{"formula": "zinc(II) selenide", "sg": "P42/mnm, No. 136", "xc": "TPSSh", "theoretical smallest direct gap [eV]": 2.359, "lab value": "ZnSe (F-43m): band gap = 2.8 eV (0 K)"}
{"formula": "GaInS2Se", "sg": "Cmc21, No. 36", "case": "-2.25% uniaxial strain along [010], other dimensions held", "xc": "r²SCAN+D3(BJ)", "theoretical smallest direct gap [eV]": 2.030}
{"formula": "CdZn4S3Te2", "sg": "R3m", "case": "at 1 GPa", "xc": "PBEsol", "theoretical smallest direct gap [eV]": 0.337}
{"formula": "TlHSe", "sg": "Pm, No. 6", "xc": "HSE06", "theoretical smallest direct gap [eV]": 1.568, "hole mass (harmonic mean over directions) [m_e]": 0.245}
{"formula": "Pb3SnSTeSe2", "sg": "Pmm2, No. 25", "xc": "r2SCAN", "theoretical smallest direct gap [eV]": 0.496}
{"formula": "ScLaCN2O2", "sg": "P3m1, No. 156", "xc": "DD-r²SCANH", "theoretical smallest direct gap [eV]": 5.521}
{"formula": "gamma-magnesium orthogermanate", "case": "+2% biaxial strain in the (001) plane, other dimensions held", "xc": "HSE06", "theoretical smallest direct gap [eV]": 4.910, "lab value": "Mg2GeO4 (spinel, Fd-3m): optical gap = 5.1 eV (film, spectroscopic ellipsometry)"}
{"formula": "1T-hafnium diselenide", "sg": "P-3m1, No. 164", "case": "+1.8% shear strain between [1-100] and [11-20]", "xc": "r²SCAN+rVV10", "theoretical smallest direct gap [eV]": 1.649, "lab value": "unstrained HfSe2 (1T, P-3m1): smallest direct gap = 2.02 eV (reflectivity)"}
{"formula": "CaGe3S4", "sg": "Pm, No. 6", "case": "-1.2% biaxial strain in the (010) plane", "xc": "HSE06", "theoretical smallest direct gap [eV]": 1.022}
{"formula": "PbSWO6", "sg": "P3, No. 143", "case": "on the lattice of BaSWO6", "xc": "DD-r²SCANH", "theoretical smallest direct gap [eV]": 5.274}
{"formula": "AlGa3BP5", "sg": "R3m, No. 160", "xc": "r2SCAN", "theoretical smallest direct gap [eV]": 1.027}
{"formula": "Sr2CaBr6", "sg": "R-3m, No. 166", "xc": "PBE0", "theoretical smallest direct gap [eV]": 6.258}
{"formula": "silver plumbite", "sg": "C2/c, No. 15", "case": "-1.2% biaxial strain in the (010) plane", "xc": "DD-PBE0", "theoretical smallest direct gap [eV]": 2.618}
{"formula": "HfLi4S4", "sg": "I-42m, No. 121", "xc": "OFR2", "theoretical smallest direct gap [eV]": 3.616}
{"formula": "Zn2MgSeTe2", "sg": "P3m1, No. 156", "case": "+3.6% uniaxial strain along [0001], other dimensions held", "xc": "SCAN0", "theoretical smallest direct gap [eV]": 2.171}
{"formula": "Al3GaP2As2", "sg": "Amm2, No. 38", "case": "at 2 GPa", "xc": "revM06", "theoretical smallest direct gap [eV]": 3.426}
{"formula": "Ti2Si3C5", "sg": "Imm2", "xc": "MVS", "theoretical smallest direct gap [eV]": 1.512}
{"formula": "NaBrF2", "sg": "P63/mmc, No. 194", "case": "-1.5% uniaxial strain along [0001]", "xc": "AM05", "theoretical smallest direct gap [eV]": 1.681}
{"formula": "Cd3HgSeTe3", "sg": "P3m1, No. 156", "xc": "HSE06", "theoretical smallest direct gap [eV]": 0.708, "hole mass (harmonic mean over directions) [m_e]": 0.180}
{"formula": "ZnMg5O6", "sg": "P2/m, No. 10", "xc": "M06", "theoretical smallest direct gap [eV]": 6.638}
{"formula": "CsCl3", "sg": "R-3m", "xc": "DD-r²SCANH", "theoretical smallest direct gap [eV]": 6.636}
{"formula": "sodium dititanate", "sg": "C2/m, No. 12", "xc": "BEEF-vdW", "theoretical smallest direct gap [eV]": 3.218}
{"formula": "zirconium titanate", "sg": "Pc, No. 7", "case": "on the lattice of HfZrO4", "xc": "optB88-vdW+U", "theoretical smallest direct gap [eV]": 3.228, "lab value": "unstrained ZrTiO4 (alloy, Pbcn): band gap = 3.65 eV (diffuse reflectance at room temperature)"}
{"formula": "Hf2N2Se", "sg": "P63/mmc, No. 194", "case": "+1.5% biaxial strain in the (0001) plane, other dimensions held", "xc": "r2SCAN", "theoretical smallest direct gap [eV]": 2.103}